Calculated properties

green phase Gd211 / DFT-PBEsol / volume: 13.8 Å³/atom [lab value: volume = 14.16 Å³/atom (diffraction)]
cubic NaBrO3 (sodium bromate) (P2_13, cubic) / DFT-PBEsol / volume: 14.9 Å³/atom [lab value: volume = 15.09 Å³/atom (diffraction)]
zinc-blende AlAs (F-43m) / MS2 / volume: 22.7 Å³/atom [lab value: volume = 22.67 Å³/atom (diffraction)]
monoclinic Li6Rb5B11O22 (C2, monoclinic) / DFT-PBEsol / volume: 12.4 Å³/atom [lab value: volume = 12.34 Å³/atom (153 K, diffraction)]